{"compound": "GaAgAsBr", "space_group": "Cc", "method": "optB88-vdW", "remark": "doubtful", "electronic density of states near the Fermi level (within about 0.2 eV) [states/eV per atom]": 0.012}
{"compound": "TaNi3", "space_group": "Pmmn", "system": "(001) surface, 9.0 Å film", "method": "r2SCAN", "electronic density of states near the Fermi level (within about 0.2 eV) [states/eV per atom]": 0.578}
{"compound": "AlGaAu (110) surface", "space_group": "P4mm", "system": "d_slab = 12.9 Å", "method": "r2SCAN", "electronic density of states near the Fermi level (within about 0.2 eV) [states/eV per atom]": 0.308}
{"compound": "rutile-type tungsten dioxide (001) surface", "system": "d_slab = 5.4 Å", "method": "PBE", "electronic density of states near the Fermi level (within about 0.2 eV) [states/eV per atom]": 0.185}
{"compound": "Hf2Pd", "space_group": "I4/mmm", "system": "(100) surface, 8.2 Å film", "method": "r²SCAN+D3(BJ)", "electronic density of states near the Fermi level (within about 0.2 eV) [states/eV per atom]": 0.674}
{"compound": "ZnPtZr₄ (100) surface", "space_group": "C2/m", "system": "d_slab = 5.4 Å", "method": "PBE", "remark": "doubtful: the cell's symmetry or starting geometry may have kept it from a lower structure", "electronic density of states near the Fermi level (within about 0.2 eV) [states/eV per atom]": 1.357}
{"compound": "NbVN₂ (112̄0) surface", "space_group": "P3m1", "system": "d_slab = 4.7 Å", "method": "PBEsol", "electronic density of states near the Fermi level (within about 0.2 eV) [states/eV per atom]": 0.513}
{"compound": "L10 NiPt", "space_group": "P4/mmm", "experiment": "Ni0.5Pt0.5 (alloy, Fm-3m): ordered moment = 0.28 μB (for Ni, magnetic diffuse neutron scattering)", "method": "vdW-DF-C09", "electronic density of states near the Fermi level (within about 0.2 eV) [states/eV per atom]": 1.517, "average Fermi velocity [10⁵ m/s]": 3.127, "degree of spin polarisation around EF [%]": -46.94, "largest single-site spin moment (m_max) [μB]": 0.697}
{"compound": "ordered Ba₀.₅Ca₀.₅ (110) surface", "space_group": "Pm3̄m", "system": "d_slab = 13.1 Å", "method": "WC", "electronic density of states near the Fermi level (within about 0.2 eV) [states/eV per atom]": 1.307}
{"compound": "C49 titanium disilicide (001) surface", "space_group": "Cmcm", "system": "d_slab = 10.6 Å", "method": "LDA", "electronic density of states near the Fermi level (within about 0.2 eV) [states/eV per atom]": 0.327}
{"compound": "Fe2O3", "space_group": "R-3c", "experiment": "ordered moment = 4.9 μB (hematite, for Fe, bulk)", "method": "PBEsol", "electronic density of states near the Fermi level (within about 0.2 eV) [states/eV per atom]": 0.800, "degree of spin polarisation around EF [%]": -97.96, "largest single-site spin moment (m_max) [μB]": 0.933}
{"compound": "manganese bismuth", "space_group": "P6₃/mmc", "experiment": "ordered moment = 3.5 μB (single crystal, for Mn, 300 K, single-crystal neutron diffraction)", "method": "WC", "electronic density of states near the Fermi level (within about 0.2 eV) [states/eV per atom]": 0.475, "average Fermi velocity [10⁵ m/s]": 5.583, "degree of spin polarisation around EF [%]": 1.35, "largest single-site spin moment (m_max) [μB]": 3.535}
{"compound": "tellurium (111) surface", "space_group": "Pm3̄m", "system": "d_slab = 10.9 Å", "method": "r2SCAN", "remark": "doubtful", "electronic density of states near the Fermi level (within about 0.2 eV) [states/eV per atom]": 0.113}
{"compound": "B2 cobalt aluminide (110) surface", "space_group": "Pm3̄m", "system": "d_slab = 10.1 Å", "method": "RPBE", "electronic density of states near the Fermi level (within about 0.2 eV) [states/eV per atom]": 0.588}
{"compound": "Al₂RhRu", "system": "(110)-cut slab, about 10 Å thick, with germanium in place of the outermost aluminum", "method": "WC", "electronic density of states near the Fermi level (within about 0.2 eV) [states/eV per atom]": 0.460}
{"compound": "B2 RhMg (110) surface", "system": "d_slab = 10.9 Å", "method": "PBE", "electronic density of states near the Fermi level (within about 0.2 eV) [states/eV per atom]": 0.827}
{"compound": "L12 AuPd₃", "method": "PBE", "electronic density of states near the Fermi level (within about 0.2 eV) [states/eV per atom]": 1.271}
{"compound": "Cu₂RhZr₃", "space_group": "Cmmm", "method": "PBE", "electronic density of states near the Fermi level (within about 0.2 eV) [states/eV per atom]": 0.878}
{"compound": "La3Sc", "space_group": "P63/mmc", "system": "(0001) surface, 14.2 Å film", "method": "PBE", "electronic density of states near the Fermi level (within about 0.2 eV) [states/eV per atom]": 1.777}
{"compound": "AgTh₂", "space_group": "I4/mcm", "method": "r²SCAN+SOC", "electronic density of states near the Fermi level (within about 0.2 eV) [states/eV per atom]": 1.173}
{"compound": "MnP-type iridium monosilicide (100) surface", "system": "d_slab = 5.5 Å", "method": "PBE", "electronic density of states near the Fermi level (within about 0.2 eV) [states/eV per atom]": 0.905}
{"compound": "CuNi₂Ir (110) surface", "space_group": "Pmmm", "system": "d_slab = 8.5 Å", "method": "optB86b-vdW", "electronic density of states near the Fermi level (within about 0.2 eV) [states/eV per atom]": 1.556, "degree of spin polarisation around EF [%]": -18.43, "largest single-site spin moment (m_max) [μB]": 0.374}
{"compound": "L12 Zn₃Nb (111) surface", "space_group": "Pm3̄m", "system": "d_slab = 6.8 Å", "method": "PBE", "electronic density of states near the Fermi level (within about 0.2 eV) [states/eV per atom]": 0.970}
{"compound": "Al₂Ti₄CN", "space_group": "P3̄m1", "method": "PBE", "electronic density of states near the Fermi level (within about 0.2 eV) [states/eV per atom]": 0.440}
{"compound": "strontium disilicide", "system": "(112̄0)-cut slab, about 10 Å thick, with barium in place of the outermost strontium", "method": "PBE", "remark": "doubtful", "electronic density of states near the Fermi level (within about 0.2 eV) [states/eV per atom]": 0.262}
{"compound": "tungsten disilicide", "system": "(001)-cut slab, about 12 Å thick, with arsenic in place of the outermost silicon", "method": "PBE", "electronic density of states near the Fermi level (within about 0.2 eV) [states/eV per atom]": 0.689}
{"compound": "Ag", "space_group": "Fm-3m", "system": "(001) surface, 6.1 Å film", "method": "PBEsol", "electronic density of states near the Fermi level (within about 0.2 eV) [states/eV per atom]": 0.340}
{"compound": "TaNbC2", "space_group": "P-3m1", "system": "(10-10) surface, 13.5 Å film", "method": "PBEsol", "remark": "doubtful", "electronic density of states near the Fermi level (within about 0.2 eV) [states/eV per atom]": 0.458}
{"compound": "ZnSiTe3", "space_group": "R3m", "system": "sheet, 3 layers", "method": "rev-vdW-DF2", "electronic density of states near the Fermi level (within about 0.2 eV) [states/eV per atom]": 0.473}
{"compound": "niobium metal", "space_group": "Im3̄m", "method": "LDA", "electronic density of states near the Fermi level (within about 0.2 eV) [states/eV per atom]": 1.445, "average Fermi velocity [10⁵ m/s]": 5.846}
{"compound": "LiMg2", "space_group": "R32", "system": "(10-10) surface, 9.5 Å film", "method": "PBE", "remark": "doubtful", "electronic density of states near the Fermi level (within about 0.2 eV) [states/eV per atom]": 0.484}
{"compound": "PtHfSi₂ (100) surface", "space_group": "Pmn2₁", "system": "d_slab = 8.2 Å", "method": "revPBE", "electronic density of states near the Fermi level (within about 0.2 eV) [states/eV per atom]": 0.376}